DFT results

formula	symmetry	method	average volume per atom [A^3/atom]	expt.
orthorhombic Ba₃GeI₂	Fddd, orthorhombic	r²SCAN+rVV10	43.4	volume = 43.70 Å³/atom (diffraction)